First-principles data

[PET-OMat-S (machine-learned potential)] KLiTiN2 [P-4m2]: volume = 16 Å³ per atom
[LDA] tetragonal SnF2: volume = 16 Å³ per atom [lab value: SnF2 (P212121): volume = 18.11 Å³/atom (diffraction)]
[r2SCAN] monoclinic ordered Ta0.25Nb0.75P [C2]: volume = 16 Å³ per atom
[PBEsol] tetragonal Ti2AuCu [P4mm]: volume = 15 Å³ per atom